HfZr3O8 in R-3m, at 7.5 GPa | optB88-vdW | calculated minimum direct energy gap 3.809 eV
AuHO in Aem2, -0.8% biaxial strain in the (100) plane | PBE+D3(BJ) (remark: doubtful: the gap is so narrow that the bands may be inverted) | harmonic mean of the directional hole effective masses 0.458 m_e
Be2AlN2Cl in P-6m2 | SevenNet-l3i5+D3(BJ) (machine-learned potential) (remark: without LO-TO splitting) | ω_max(Γ) 937 cm-1
TiWCo4 in F-43m | DFT (PBE) | net magnetic moment μ 0.27 μB/atom
MnIrSi in Pnma, on the lattice of MnCoSi | DFT (PBEsol) | net magnetic moment μ 0.74 μB/atom
PdNiSi2 in P4mm, at 3 GPa | optB88-vdW | density of states within about 0.2 eV of the Fermi energy 0.276 states/eV per atom | ⟨vF⟩ 6.520 10⁵ m/s
AlN (aluminum nitride), -1.6% biaxial strain in the (10-10) plane | MEAM (force field) | average volume per atom 10.3 Å³ per atom [measured: unstrained AlN (P63mc): volume = 10.43 Å³/atom (diffraction)]
HfSSe in P-3m1, P-3m1 order with 38% unlike pairs | r²SCAN+D3(BJ) | average volume per atom 23.6 Å³ per atom
BaSrF4 in P4/mmm, -1% biaxial strain in the (100) plane | DFT (PBE) | length of lattice vector c 6.046 Å | calculated density 4.523 g cm⁻³ | mean nearest-neighbor separation 2.582 Å | shortest Ba–neighbor distance in the first coordination shell 2.660 Å | distance from barium to the furthest atom in its first coordination sphere 2.680 Å | out-of-plane strain normal to (100) 0.847 %
Ga2O3 (gallium oxide) in P-3m1 | DFT (PBEsol) | calculated minimum direct energy gap 2.358 eV [measured: Ga2O3 (β, C2/m): smallest direct gap = 4.9 eV (ARPES)]
Ga4Al2P3As3 in Cm, +1% uniaxial strain along [010] | HSE06@PBE | calculated Eg 1.62 eV
NiSnO3 (nickel stannate) in R-3 | DFT (PBE) | E_f -1.19 eV/atom
NiCuAl in Pmmm | DFT (PBE) | density of states within about 0.2 eV of the Fermi energy 0.648 states/eV per atom
CdPb5O6, nanosheet, +1% uniaxial strain in its plane, at right angles to a shortest lattice vector | PET-MAD-S 1.6 (machine-learned potential) | strain energy 0.094 meV atom⁻¹ | 2D uniaxial stress σ (positive in tension) 0.076 N/m
Ge2MnSe4, sheet | DFT-LDA (remark: doubtful) | E_vac − EF 5.40 eV
PbSn3S4 in R-3m, at 3 GPa | DFT (PBE) | relative volume change -4.926 %
orthorhombic perovskite sodium antimonate, started as Pna21 | r2SCAN meta-GGA | E_f -1.81 eV/atom
Na2Mn2PAs in P4mm, spins alternating (100) planes | AM05 (remark: doubtful: it includes the strain energy of another functional's geometry) | total energy relative to the ferromagnetically initialized calculation -131.7 meV per Mn atom
HgZnSeTe in P2 | DFT (PBEsol) (remark: doubtful: the gap is so narrow that the bands may be crossed or inverted) | calculated Eg 0.04 eV
PbSiCl6 in P312, +2.25% shear strain between [11-20] and [0001] | HSE06@PBE | calculated minimum direct energy gap 4.755 eV
TaNb2WC2 in P3m1, P3m1 order with 10% unlike pairs | PET-OMAD-S (machine-learned potential) | E_f -0.45 eV/atom
VWGe2Si2 in P4/mmm, -2% biaxial strain in the (001) plane | DFT-LDA | density of states within about 0.2 eV of the Fermi energy 0.338 states/eV per atom
1T-tantalum diselenide, -1% biaxial strain in the (0001) plane | rev-vdW-DF2 | cell parameter a 3.434 Å | length of lattice vector c 6.310 Å | calculated density 8.731 g cm⁻³ | mean nearest-neighbor separation 2.600 Å | shortest Ta–neighbor distance in the first coordination shell 2.600 Å | distance from tantalum to the furthest atom in its first coordination sphere 2.600 Å [measured: unstrained TaSe2 (1T, P-3m1): a = 3.477, c = 6.272 Å, density = 8.569 g/cm³]
CdZnAl4O8 in Cm | SevenNet-0 (machine-learned potential) | E_f -2.40 eV/atom